Computed values

orthorhombic carbon disulfide [#64], at 1 GPa by HSE06+D3 (remark: without LO-TO splitting) → highest-frequency Γ mode without LO–TO splitting 1596 cm^-1 [experimental value: CS2 (Cmce) at ambient pressure: highest zone-centre phonon 1530 cm⁻¹ (ATR infrared)]
rhombohedral In₂Pb₅ [#166] by PET-OMAD-S (machine-learned potential) (remark: without LO-TO splitting) → highest-frequency Γ mode without LO–TO splitting 86 cm^-1
tetragonal Ag₆CdIn [#123] by PET-OMat-S (machine-learned potential) (remark: without LO-TO splitting) → highest-frequency Γ mode without LO–TO splitting 140 cm^-1
monoclinic C₂₀H₈S₂ [#14], at 4.5 GPa by PET-OMAD-S+D3(BJ) (machine-learned potential) (remark: without LO-TO splitting) → highest-frequency Γ mode without LO–TO splitting 3157 cm^-1
C7H3IN4 [P21], at 1.5 GPa by r2SCAN+D3(BJ) (remark: without LO-TO splitting) → highest-frequency Γ mode without LO–TO splitting 3234 cm^-1
rhombohedral KNa₂YCl₆ [#146] by MACE-MPA-0 (machine-learned potential) (remark: without LO-TO splitting) → highest-frequency Γ mode without LO–TO splitting 247 cm^-1
YAu2Al2 [I4/mmm] by DFT-HSE06 (remark: without LO-TO splitting) → highest-frequency Γ mode without LO–TO splitting 310 cm^-1
monoclinic C₆H₇NS₃ [#11] by rVV10 (remark: without LO-TO splitting) → highest-frequency Γ mode without LO–TO splitting 3130 cm^-1
monoclinic Cu₂HfZr₂S₈ [#12] by PET-OMat-S (machine-learned potential) (remark: without LO-TO splitting) → highest-frequency Γ mode without LO–TO splitting 357 cm^-1
cubic Ba₃GeO [#221] by DFT-HSE06 (remark: without LO-TO splitting) → highest-frequency Γ mode without LO–TO splitting 185 cm^-1
Cr5Ni3 [Cmmm] by MACE-MPA-0 (machine-learned potential) (remark: without LO-TO splitting) → highest-frequency Γ mode without LO–TO splitting 264 cm^-1
HfSiC2 [P-4m2] by DFT-PBEsol (remark: without LO-TO splitting) → highest-frequency Γ mode without LO–TO splitting 747 cm^-1
orthorhombic InAu₂Al₂P₅ [#20] by SevenNet-0 (machine-learned potential) (remark: without LO-TO splitting) → highest-frequency Γ mode without LO–TO splitting 384 cm^-1
trigonal CdZnSe₂ [#156], -3.6% biaxial strain in the (0001) plane by PBEsol+D3 (remark: without LO-TO splitting) → highest-frequency Γ mode without LO–TO splitting 237 cm^-1
tetragonal IrMo₄Al₅ [#123] by DFT-PBEsol (remark: without LO-TO splitting) → highest-frequency Γ mode without LO–TO splitting 363 cm^-1
orthorhombic In₄AlAs₄Sb [#44] by DFT-r2SCAN (remark: without LO-TO splitting) → highest-frequency Γ mode without LO–TO splitting 336 cm^-1
tetragonal InAl₄N₂As₃ [#119] by DFT-PBEsol (remark: without LO-TO splitting) → highest-frequency Γ mode without LO–TO splitting 517 cm^-1
gray arsenic, +2% uniaxial strain along [1-100] by PET-OMAD-S+D3(BJ) (machine-learned potential) (remark: doubtful: it relaxed to a cell whose proportions differ from the given one's by over 8%; without LO-TO splitting) → highest-frequency Γ mode without LO–TO splitting 226 cm^-1 [experimental value: unstrained As (R-3m): highest zone-centre phonon 255.7 cm⁻¹ (single crystal, Raman scattering at room temperature)]
tetragonal TaZrInAl [#99] by DFT-PBEsol (remark: without LO-TO splitting) → highest-frequency Γ mode without LO–TO splitting 328 cm^-1
monoclinic Rh₃MnAs₄ [#6] by DFT-PBEsol (remark: without LO-TO splitting) → highest-frequency Γ mode without LO–TO splitting 304 cm^-1
tetragonal TiZr₂Cu [#99] by PET-MAD-S 1.6 (machine-learned potential) (remark: without LO-TO splitting) → highest-frequency Γ mode without LO–TO splitting 221 cm^-1
hexagonal CdCeCu₂ [#194] by MACE-MPA-0 (machine-learned potential) (remark: without LO-TO splitting) → highest-frequency Γ mode without LO–TO splitting 136 cm^-1
monoclinic Rb₄CdZnSn₂ [#12] by DFT-PBEsol (remark: without LO-TO splitting) → highest-frequency Γ mode without LO–TO splitting 218 cm^-1
hexagonal indium phosphate [#180] by DFT-PBEsol (remark: without LO-TO splitting) → highest-frequency Γ mode without LO–TO splitting 1170 cm^-1
KCaClBr2 [Cmcm] by PET-MAD-S 1.6 (machine-learned potential) (remark: without LO-TO splitting) → highest-frequency Γ mode without LO–TO splitting 244 cm^-1
orthorhombic La₂AuCu [#26] by PET-MAD-S 1.6 (machine-learned potential) (remark: doubtful: it relaxed to a cell whose proportions differ from the given one's by over 8%; without LO-TO splitting) → highest-frequency Γ mode without LO–TO splitting 127 cm^-1
cubic CdNbF₆ [#225] by DFT (LDA) (remark: without LO-TO splitting) → highest-frequency Γ mode without LO–TO splitting 699 cm^-1
tetragonal HfTiPt₂Cu₂In₂ [#82] by MACE-MPA-0 (machine-learned potential) (remark: without LO-TO splitting) → highest-frequency Γ mode without LO–TO splitting 214 cm^-1
tetragonal CsRbRhCl₄Br₂ [#119] by DFT-r2SCAN (remark: without LO-TO splitting) → highest-frequency Γ mode without LO–TO splitting 312 cm^-1
Pt5Cd [Cmmm] by SevenNet-l3i5 (machine-learned potential) (remark: without LO-TO splitting) → highest-frequency Γ mode without LO–TO splitting 167 cm^-1
tetragonal Pb₂ZnSSe₂ [#107] by PET-OMAD-S (machine-learned potential) (remark: without LO-TO splitting) → highest-frequency Γ mode without LO–TO splitting 249 cm^-1
tetragonal SnWS₄ [#115] by PET-OMat-S (machine-learned potential) (remark: without LO-TO splitting) → highest-frequency Γ mode without LO–TO splitting 411 cm^-1